According to B1WC, Sc2AlN3 [Pmmn] has a calculated smallest direct gap of 1.478 eV. According to DD-r2SCANH, Na2LaBiS4 [P2/m] (+1.5% uniaxial strain along [100]) has a calculated smallest direct gap of 3.306 eV. At the DFT (r2SCAN) level, tetragonal SrAl$_2$Te$_4$ [I422, no. 97] (-2.25% (001) biaxial strain) shows a calculated smallest direct gap of 1.954 eV. At the B1WC level, RbMgBi [P4/nmm] (-1.5% biaxial strain in the (110) plane) shows a calculated smallest direct gap of 1.254 eV, an energy relative to the unstrained cell of 2.557 meV/atom and a mean in-plane stress, positive in tension of -0.752 GPa. At the rev-vdW-DF2 level, tetragonal Rb$_2$TaSBr$_5$ [I4mm, no. 107] (in the unit cell of Cs$_2$TaSBr$_5$) shows a calculated smallest direct gap of 1.691 eV. Experiment gives Ag3PS4 (Pmn21) a band gap of 2.43 eV (powder, diffuse reflectance). At the HISS level, orthorhombic Ag$_3$PS$_4$ [Pmn2$_1$, no. 31] shows a calculated smallest direct gap of 2.822 eV. According to r2SCAN+D3(BJ), hexagonal NaAlPH [P6$_3$mc, no. 186] (external pressure of 10 GPa) has a calculated smallest direct gap of 3.345 eV. At the hybrid DFT (HSE06) level, rhombohedral MgHg$_4$S$_4$Se [R3m, no. 160] (+0.8% (0001) biaxial strain) shows a calculated smallest direct gap of 0.747 eV, an energy relative to the unstrained cell of 1.030 meV/atom and a mean in-plane stress, positive in tension of 0.792 GPa. In experiments on unstrained CdTe (zinc blende, F-43m), the band gap is 1.5 eV. According to rMS-RPBEl, zinc-blende CdTe [F-43m] (+0.5% uniaxial strain along [111]) has a calculated smallest direct gap of 0.835 eV. According to HSEsol, Sr3Ag2Mg2P4 [P-3m1] has a calculated smallest direct gap of 1.369 eV. At the RS-DDH level, rhombohedral SiCl$_3$ [R-3, no. 148] (external pressure of 6 GPa) shows a calculated smallest direct gap of 7.474 eV. According to DFT-PBEsol, orthorhombic InGa$_3$P$_4$ [Pmm2, no. 25] has a calculated smallest direct gap of 1.266 eV.